According to PET-OMAD-S (machine-learned potential), monoclinic ordered Hf0.5Zr0.5O2 (Pc) (-2.4% equibiaxial strain in (001), other strain components zero) (remark: without LO-TO splitting) has a highest optical phonon frequency at Γ of 749 1/cm.

According to PET-MAD-S 1.6+D3(BJ) (machine-learned potential), orthorhombic ordered W0.25Mo0.75S2 (Pmm2) (remark: without LO-TO splitting) has a highest optical phonon frequency at Γ of 443 1/cm.

At the MACE-MPA-0 (machine-learned potential) level, zinc blende CdTe (F-43m) (+0.8% strain applied along the [001] axis) (remark: without LO-TO splitting) shows a highest optical phonon frequency at Γ of 124 1/cm. Measurements on unstrained CdTe (F-43m) find a highest zone-centre phonon of 141 cm⁻¹ (Raman scattering).

At the PET-OMat-S (machine-learned potential) level, cubic MoRuSi (F-43m) (remark: without LO-TO splitting) shows a highest optical phonon frequency at Γ of 305 1/cm.

At the DFT (PBEsol) level, Sn3Si5 (P-43m) (+2.4% uniaxial strain along [111], other dimensions held) (remark: without LO-TO splitting) shows a highest optical phonon frequency at Γ of 414 1/cm.

According to PET-OMat-S (machine-learned potential), GaAl4N5 (R3m) (remark: without LO-TO splitting) has a highest optical phonon frequency at Γ of 820 1/cm.

At the PET-OMat-S (machine-learned potential) level, tetragonal CuIrTi2 (P4/mmm) (remark: without LO-TO splitting) shows a highest optical phonon frequency at Γ of 306 1/cm.

At the PBE+D3(BJ) level, monoclinic Se4SnZr (P2/m) (remark: without LO-TO splitting) shows a highest optical phonon frequency at Γ of 244 1/cm.

At the MACE-MPA-0 (machine-learned potential) level, monoclinic GeSnW (C2/m) (remark: without LO-TO splitting) shows a highest optical phonon frequency at Γ of 219 1/cm.

At the DFT (PBE) level, Ga2AlSbAs2 (P3m1) (-2% uniaxial strain along [11-20]) (remark: without LO-TO splitting) shows a highest optical phonon frequency at Γ of 356 1/cm.

At the PET-OMat-S (machine-learned potential) level, hexagonal C2CrMo (P63/mmc) (remark: without LO-TO splitting) shows a highest optical phonon frequency at Γ of 747 1/cm.

According to PET-MAD-S 1.6 (machine-learned potential), InCuSn (I4/mmm) (remark: without LO-TO splitting) has a highest optical phonon frequency at Γ of 149 1/cm.